Computed values

VNbCN [P3m1] / PBE / mean atomic volume 10.1 Å^3/atom
ZrCuHg2 [F-43m] / PET-MAD-S 1.6 (machine-learned potential) / mean atomic volume 18.7 Å^3/atom; vs experiment: volume 21.07 Å³/atom (diffraction)
RuNiGa2 [P4/mmm] / PET-OMat-S (machine-learned potential) / mean atomic volume 13.2 Å^3/atom
SnGeBi2Te5 [R3m], biaxial ε_∥ = -2.4%, (0001) plane / rev-vdW-DF2 / mean atomic volume 32.2 Å^3/atom
AlBNP [P-6m2], under an applied pressure of 1 GPa / PBE+D3(BJ) / mean atomic volume 14.4 Å^3/atom
BaAl2ZrO6 [P4/mmm] / SevenNet-0 (machine-learned potential) / mean atomic volume 10.9 Å^3/atom
Bi2Sb2S3Te3 [Cm], -1.5% [010] uniaxial strain / PET-MAD-S 1.6+D3(BJ) (machine-learned potential) / mean atomic volume 29.4 Å^3/atom
SrLi [Pm-3m] / PBE / mean atomic volume 38.1 Å^3/atom